DFT results

1. MnAu8Cu2 (space group C2/m): DFT (PBEsol) cell volume per atom 15.8 Å³ per atom
2. ZrP2O6F2 (space group P-3m1): r²SCAN+D3(BJ)-ATM cell volume per atom 13.8 Å³ per atom
3. Zn2Au4Ce (space group I4/mmm): DFT (r2SCAN) cell volume per atom 18.7 Å³ per atom
4. Hf3Si (space group I4/mmm): DFT (r2SCAN) cell volume per atom 19.5 Å³ per atom
5. SmScGe (space group I4/mmm): DFT (r2SCAN) cell volume per atom 25.5 Å³ per atom
6. Sr2AlGeBi (space group P2_1/m): DFT (r2SCAN) cell volume per atom 32.7 Å³ per atom
7. Mg2Cd2S3Te (space group P3m1): DFT (PBEsol) cell volume per atom 25.8 Å³ per atom
8. ordered Cd0.6Hg0.2Zn0.2S (space group R3m): PET-MAD-S 1.6 (machine-learned potential) cell volume per atom 24.3 Å³ per atom
9. Sn2SbTe3Se (space group C2): DFT (r2SCAN) cell volume per atom 33.2 Å³ per atom
10. tellurobismuthite (dibismuth tritelluride): r²SCAN+D3(BJ) cell volume per atom 35.0 Å³ per atom; vs expt.: volume 33.87 Å³/atom (diffraction)
11. W2V6TiTa3 (space group R3m): hybrid DFT (HSE06) cell volume per atom 15.3 Å³ per atom
12. Pb2GeBr6 (space group P-31m): vdW-DF2 cell volume per atom 37.4 Å³ per atom